Calculated properties

r2SCAN+D3(BJ) predicts that a sheet of Sn2GeTe6 has an E$_{vac}$ − E$_F$ of 5.24 eV. MACE-MPA-0 (machine-learned potential) predicts that a neutral Zn vacancy in wurtzite ZnS in P63mc (36-atom cell, Zn-rich) has a formation enthalpy of 3.41 eV. DFT (PBE) predicts that the BaZrGe$_2$(100) surface in Pmn2$_1$ (slab thickness = 5.8 Å) has an electronic DOS in a window of about ±0.2 eV centered on the Fermi energy of 0.505 states/eV per atom. HSE06@PBE predicts that InGaS$_3$ in R3c has a computed min. direct gap of 1.315 eV. Experiment gives InGaS3 (P61) a band gap of 2.73 eV (imaging spectroscopic ellipsometry). DFT (PBEsol) predicts that K4HfZrF12 in C2 has a ρ of 4.238 g cm⁻³, an average nearest-neighbor distance of 2.208 Å, a cell parameter a of 6.526 Å, a lattice parameter b of 11.39 Å, a c-axis length of 6.894 Å and an angle β between the conventional lattice vectors a and c of 90.42 °. DFT (PBE) predicts that the Au(111) surface in Im-3m (slab thickness = 16.2 Å) has a computed E$_{gap}$ of 0.00 eV. As measured, bulk Au (Fm-3m) has a band gap of 0 eV (a metal, no gap). DFT (PBE) gives the (110) face of diamond (C) (3.8 Å slab, dangling bonds saturated with H) a computed min. direct gap of 2.744 eV. Experiment gives bulk C (diamond, Fd-3m) a smallest direct gap of 7.3 eV (298 K). r2SCAN meta-GGA predicts that the (001) surface of TaW2 in Fmmm (20.4 Å film) (remark: doubtful: it includes the strain energy of another functional's geometry) has a specific surface energy of 3.50 J m-2. MACE-MPA-0 (machine-learned potential) gives Mn$_3$ZnN in Pm-3m a volume per atom of 11.1 Å^3/atom. DFT (PBEsol) gives the Ag$_2$BrI(11-20) surface in R3m (slab thickness = 4.5 Å) a specific surface energy of 0.11 J m-2. DFT (PBE) predicts that the Cs$_3$NbAl$_2$C$_3$(10-10) surface in P-62m (slab thickness = 5.4 Å) has an E$_{vac}$ − E$_F$ of 1.80 eV. DFT (PBEsol) gives the ottemannite Sn$_2$S$_3$(010) surface (slab thickness = 5.7 Å) a conduction band minimum below the vacuum level of 4.33 eV. Experiment gives Sn2S3 (Pnma) an electron affinity of 3.56 eV (single crystal, 300 K, XPS and IPES). PBE+D3(BJ) predicts that a 2D form of HfSn$_2$Se$_6$ in C2/m (layer count 1) has an average nearest-neighbor distance of 2.702 Å, a vertical distance between the top and bottom atoms of 3.215 Å, a cell parameter a of 3.791 Å and a lattice parameter b of 19.84 Å. r2SCAN meta-GGA predicts that the L10 PdAu(110) surface (slab thickness = 10.0 Å) has a specific surface energy of 1.49 J m-2. DFT (PBE) gives the neutral aluminum vacancy (VAl) (next to 1 C and 3 N) in Al$_6$C$_3$N$_2$ in R-3m (supercell size: 33 atoms) a mean outward relaxation of the nearest neighbours around the defect of 0.147 Å and a largest atomic shift in the host crystal of 0.762 Å. r2SCAN meta-GGA predicts that a gold substitutional on copper (AuCu) in YCu$_2$Er in Fm-3m (1-in-16 replacement) has an electronic DOS in a window of about ±0.4 eV centered on the Fermi energy of 0.953 states/eV per atom, a spin polarization near the Fermi level of -40.21 % and a largest atomic spin magnetic moment of 2.862 μ_B. DFT (PBE) predicts that the (100) surface of Pd3Ag in I4/mmm (5.8 Å film) has an E$_{vac}$ − E$_F$ of 4.79 eV. DFT (PBEsol) predicts that the Hg$_4$CdSeTe$_4$(11-20) surface in R3m (slab thickness = 9.1 Å) has an average nearest-neighbor distance of 2.715 Å, a height difference between the highest and lowest nuclei in the film of 7.499 Å and a minimum interatomic distance of 2.592 Å. PBE+D3(BJ) predicts that a 2D form of TiSnSe$_4$ in P2$_1$/m (layer count 1) has a cleaving energy of 0.41 J m-2. DFT-LDA predicts that Al$_4$PAs$_3$ in Pmm2 has a computed E$_{gap}$ of 1.25 eV. PBEsol0 gives an indium substitutional on tin (InSn) in Sn$_2$TiGeSe$_8$ in P-4 (1-in-4 replacement) a computed energy gap between occupied and unoccupied states of 0.000 eV. SCAN predicts that rock-salt MgSe has a harmonic mean of the directional hole effective masses of 0.402 m_e. DFT (PBEsol) predicts that Sb substituting for Ge (site 3 of 5) in Ge5Si11 in Pm (1 in 10) has a computed largest gap near E$_F$ of 0.348 eV and a computed energy gap between occupied and unoccupied states of 0.000 eV. DFT (PBEsol) predicts that Bi substituting for Nb in TaNbN in P3m1 (1 in 9) has a cell parameter a of 3.079 Å, a c-axis length of 4.970 Å, a mean dopant-site bond length (CN = 3) of 2.559 Å and a relative change in volume per atom of 2.137 %.